First-principles data

Q: What does HSE06 hybrid DFT give for Cd2 S1 Se2 Sn1 (P3m1, #156)?
A: The calculated band gap Eg is 1.5 eV.

Task: estimate the HSE12 result for Ag2 Cd1 Ge1 S4 (I-4, #82) (on the lattice of Ag2ZnGeS4).
Answer: calculated band gap Eg 2.4 eV
Experimentally, unstrained Ag2 Cd1 Ge1 S4 (Pna21) has an optical gap of 2.32 eV (at an unstated temperature, by diffuse reflectance spectroscopy).

Q: What does DFT-LDA give for Cs1 Ge2 K1 Pd1 (P-6m2, #187)?
A: The calculated band gap Eg is 0.3 eV.

Q: What does LDA+SOC give for La1 P1 Pt1 (P6_3/mmc, #194)?
A: The calculated band gap Eg is 0.0 eV.

Task: estimate the HSE06 hybrid DFT result for CaTiZnGa (F-43m).
Answer: calculated band gap Eg 0.0 eV

Task: estimate the MGGAC result for Pt (platinum) (+2.25% biaxial strain in the (111) plane).
Answer: calculated band gap Eg 0.0 eV
Experiment gives unstrained Pt (Fm-3m) a band gap of 0 eV (a metal, no gap).

Q: What does DFT (PBEsol) give for AgAlS2 (P3m1)?
A: The calculated band gap Eg is 1.8 eV.
Experimentally, AgAlS2 (chalcopyrite, I-42d) has a band gap of 3.13 eV.

Task: estimate the HSE06 hybrid DFT result for Sr4GeSI2 (P2/m).
Answer: calculated band gap Eg 0.6 eV